First-principles data

[DFT (r2SCAN)] scandium monophosphide (space group Fm-3m): cell volume per atom = 18.9 A^3/atom [lab value: volume 18.74 Å³/atom (diffraction)]
[DFT-PBE] hafnium niobium oxide (HfNbO₄) (space group Pc): E_f = -3.00 eV/atom
[PBE0@PBE] gallium monotelluride, atomically thin sheet, keeping the GaSe lattice: calculated smallest valence-to-conduction band gap at the same k-point = 3.763 eV
[MACE-MPA-0+D3(BJ) (machine-learned potential)] ordered Li₀.₅Na₀.₅InSe₂ (space group I-4): elastic constant C44 = 16.53 GPa, polycrystalline Poisson's ratio ν (Hill average) = 0.368, longitudinal acoustic velocity (polycrystalline average) = 3.344 km/s, transverse wave speed c_T in a polycrystalline solid = 1.529 km/s, θ_D from elastic constants = 169.4 K
[DFT-PBEsol] W4SeTe7 (space group P3m1): hole eff. mass (directional harmonic avg.) = 1.341 m_0
[GFN1-xTB (tight binding)] CaF2-type cobalt disilicide, +1% axial strain in the [111] direction (remark: without LO-TO splitting): highest Γ-point phonon frequency = 335 cm-1
[DFT-PBE] α-elemental tin (space group Fd-3m): cell volume per atom = 36.9 A^3/atom [lab value: volume 34.19 Å³/atom (diffraction)]
[DFT-PBEsol] vanadium niobium tantalum oxide (VNb₂TaO₈) (space group Pm), [010]–[100] shear strain: +6.75%: calculated E_gap = 0.00 eV
[DFT-PBEsol] Sc-Nb compound ScNb₃ (space group P2/m), under uniaxial strain of -3% in the [100] direction, other dimensions fixed: density of electronic states g(E) within roughly 0.2 eV on either side of the Fermi level = 1.265 states/eV per atom, uniaxial stress (tension positive) = -5.392 GPa
[DFT-PBE] rock-salt indium monophosphide (space group Fm-3m): density of electronic states g(E) within roughly 0.2 eV on either side of the Fermi level = 0.556 states/eV per atom, mean Fermi velocity ⟨v_F⟩ = 7.030 10⁵ m/s, polycrystalline shear modulus in the Voigt-Reuss-Hill approximation = 36.55 GPa, E_VRH = 94.28 GPa, energy relative to wurtzite = 240.7 meV per atom [lab value: InP (F-43m): shear modulus 34.3 GPa (isotropic average of measured elastic constants), Young's modulus 86 GPa]
[PET-OMat-S (machine-learned potential)] ordered W₀.₃₇₅Mo₀.₆₂₅N (space group P3m1): lowest zone-center optical phonon frequency (negative if imaginary) = -49.42 cm-1
[rev-vdW-DF2] CoCl2 (space group P-3m1): maximum local spin moment = 2.479 μB [lab value: CoCl2 (rhombohedral, R-3m): ordered moment 3.1 μB (for Co, neutron diffraction)]